Calculated properties

In the lab, Ca2B2SiO7 (P-421m) shows a volume of 10.19 Å³/atom (diffraction). At the MACE-MPA-0 (machine-learned potential) level, okayamalite (Ca$_{2}$B$_{2}$SiO$_{7}$) shows a volume of 10.5 Å³/atom.

According to r²SCAN, Cs1 F3 Na2 (space group Immm) has a volume of 17.3 Å³/atom.

At the GGA-PBEsol level, TaV3Cu2 (space group Amm2) shows a volume of 13.2 Å³/atom.

At the r²SCAN level, Co1 Sc5 (space group C2/m) shows a volume of 21.5 Å³/atom.

According to PET-OMAD-S (machine-learned potential), Ba3 Bi2 Ni2 O12 Sr1 (space group P-4m2) has a volume of 13.3 Å³/atom.

At the HSE level, Co1 Cu3 Ni6 Ru5 (space group P31m) (remark: doubtful) shows a volume of 12.5 Å³/atom.

According to PET-OMat-S (machine-learned potential), Cs2NiCl5 (space group I4mm) has a volume of 34.8 Å³/atom.

According to PET-MAD-S 1.6 (machine-learned potential), BeZn3Se4 (space group P-43m) has a volume of 21.2 Å³/atom.

According to GGA-PBEsol, Ag1 Sr2 Zn1 (space group P4/mmm) has a volume of 28.1 Å³/atom.

According to r²SCAN, Au1 Mg8 Rh3 (space group C2/m) has a volume of 17.3 Å³/atom.

According to r²SCAN, Ag2 Al2 Cd1 Hg3 S8 (space group C2) has a volume of 23.7 Å³/atom.

According to r²SCAN, ZrIn2 (space group I41/amd) has a volume of 22.1 Å³/atom.